Benchmark for TaCo2Al (Fm-3m)

Lattice constant a: experiment: 5.93 Å; 5.927 Å (L2_1 (Heusler)); 5.931 Å (powder, X-ray diffraction) | calculated: DFT-PBEsol 5.888 Å; DFT-r2SCAN 5.921 Å
Net moment: experiment: 0.375 μB (saturation moment per atom, L2_1) | calculated: v2-sregTM 0.5 μB/atom; TASK 0.5 μB/atom; DFT-HSE06 0.5 μB/atom; SCAN 0.5 μB/atom; DFT-PBE 0.5 μB/atom; DFT-r2SCAN 0.5 μB/atom; DFT (LDA) 0.335 μB/atom; DFT-PBEsol 0.49 μB/atom; WC 0.487 μB/atom; PBEsol+SOC 0.484 μB/atom; optB88-vdW 0.433 μB/atom; BLYP 0.499 μB/atom; HISS 0.513 μB/atom; M06-SX 0.5 μB/atom